With SevenNet-0 (machine-learned potential), we obtain for LiO<sub>6</sub>RbTa<sub>2</sub> [P4/mmm] an average volume per atom of 13 Å³/atom.
With GGA-PBE, we obtain for AlAuO<sub>12</sub>Sb<sub>4</sub> [P2/m] (-0.8% biaxial strain in the (010) plane) an E<sub>strained</sub> − E<sub>unstrained</sub> of 0.860 meV atom⁻¹ and an average in-plane stress (tensile positive) of -1.359 GPa.
Calculations on C<sub>2</sub>Si<sub>3</sub> [Cm] (-2.4% uniaxial strain along [100]) with revPBE yield a DOS near E<sub>F</sub> (about ±0.2 eV) of 0.116 states/eV per atom.
With LDA, we obtain for C<sub>2</sub>Ge<sub>2</sub>HfSi<sub>3</sub> [P3m1] (remark: doubtful: it includes the strain energy of another functional's geometry) a formation enthalpy of 0.1 eV/atom.
With GGA-PBE, we obtain for BST50 [Fm-3m] (+2.4% biaxial strain in the (001) plane, other dimensions held) (remark: doubtful) a hole effective mass (harmonic mean over directions) of 1.212 m_e.
With MACE-MPA-0 (machine-learned potential), we obtain for O<sub>6</sub>PbSnTi<sub>2</sub> [Fm-3m] a lowest q = 0 optical phonon frequency ν<sub>opt</sub> (minus sign if imaginary) of -187.1 cm⁻¹.
Calculations on CN<sub>2</sub>Nb<sub>2</sub>Zr [I4/mmm] (+3% biaxial strain in the (110) plane, other dimensions held) with GGA-PBEsol yield a mean NN distance of 2.214 angstrom, a shortest N–neighbor distance in the first coordination shell of 2.247 angstrom and a maximum first-shell bond length around nitrogen of 2.341 angstrom.
Calculations on BIn<sub>5</sub>N<sub>6</sub> [R3] with r²SCAN yield a density ρ of 6.884 g/cm³, a mean NN distance of 1.913 angstrom, a cell parameter a of 5.866 angstrom, a c-axis lattice parameter of 16.25 angstrom and a mean distance between the indium site and the 4 closest atoms of 2.171 angstrom.
Calculations on KLaTi2O6 [Amm2] (+2% uniaxial strain along [100]) with GGA-PBEsol yield a calculated E<sub>g</sub> (direct) of 2.034 eV.
With MACE-MPA-0 (machine-learned potential), we obtain for Nb<sub>5</sub>Ti<sub>2</sub> [C2/m] (-2% biaxial strain in the (001) plane) an average volume per atom of 18 Å³/atom.
With r²SCAN+D3(BJ), we obtain for InGaS2 [P63mc] (+3% biaxial strain in the (0001) plane) a hole effective mass (harmonic mean over directions) of 0.343 m_e, an E<sub>strained</sub> − E<sub>unstrained</sub> of 14.49 meV atom⁻¹ and an average in-plane stress (tensile positive) of 3.187 GPa.
With PBE+U, we obtain for Cu<sub>2</sub>O<sub>8</sub>V<sub>3</sub>Zn [C2/m] a net magnetic moment μ of 0.1 Bohr magnetons per atom.
Calculations on CoPt [Pm-3m] with revTPSS yield an average volume per atom of 13 Å³/atom. Measurements on CoPt (P4/mmm) find a volume of 13.34 Å³/atom (diffraction).
Calculations on ordered NbS<sub>1.5</sub>Se<sub>0.5</sub> [P3m1] with optB86b-vdW yield a DOS near E<sub>F</sub> (about ±0.2 eV) of 0.887 states/eV per atom.
With PBEsol+D3(BJ), we obtain for BaAlGe [P-6m2] a single-crystal elastic constant C13 of 25.57 GPa, a single-crystal elastic constant C33 of 73.60 GPa, a single-crystal elastic constant C44 of 41.74 GPa, an isotropic Poisson ratio (VRH) of 0.196, a longitudinal sound speed in the polycrystalline material of 4.619 km/s and a shear sound speed (polycrystalline) of 2.841 km/s.
With GGA-PBEsol, we obtain for CoHfSi [F-43m] a θ<sub>D</sub>^el of 309.7 K.
With GGA-PBE, we obtain for CoNi<sub>3</sub>Si<sub>8</sub> [Pmmm] (+2% biaxial strain in the (001) plane, other dimensions held) (remark: without LO-TO splitting) a highest-frequency Γ mode without LO–TO splitting of 379 cm⁻¹.
With r²SCAN, we obtain for Al<sub>6</sub>Cu<sub>2</sub>Ru [Fmmm] (remark: doubtful) a DOS near E<sub>F</sub> (about ±0.4 eV) of 0.431 states/eV per atom.
With WC, we obtain for LaRu<sub>3</sub>Si<sub>2</sub> [P6/mmm] a DOS near E<sub>F</sub> (about ±0.2 eV) of 0.926 states/eV per atom.
Calculations on ZrTaN2 [P-6m2] (-2.25% uniaxial strain along [11-20], other dimensions held) with GGA-PBE (remark: without LO-TO splitting) yield a highest-frequency Γ mode without LO–TO splitting of 655 cm⁻¹.
Calculations on ordered Sn<sub>0.5</sub>Si<sub>0.5</sub> [Pmma] with GGA-PBEsol yield a DOS near E<sub>F</sub> (about ±0.2 eV) of 0.145 states/eV per atom.
With PET-OMat-S (machine-learned potential), we obtain for C<sub>5</sub>HfTa<sub>2</sub>V<sub>2</sub> [Immm] an average volume per atom of 11 Å³/atom.
Calculations on Ru<sub>2</sub>SnTa [Fm-3m] (on the lattice of Ru2FeSn) with r²SCAN yield a DOS near E<sub>F</sub> (about ±0.2 eV) of 1.003 states/eV per atom, a mean carrier speed at the Fermi energy of 2.441 10⁵ m/s, a single-crystal elastic constant C11 of 269.2 GPa, a single-crystal elastic constant C12 of 371.6 GPa and a single-crystal elastic constant C44 of 118.0 GPa.
Calculations on ordered Sn<sub>0.5</sub>Si<sub>0.5</sub>O<sub>2</sub> [C2] with r²SCAN (remark: doubtful: it includes the strain energy of another functional's geometry) yield a formation enthalpy of -2.2 eV/atom.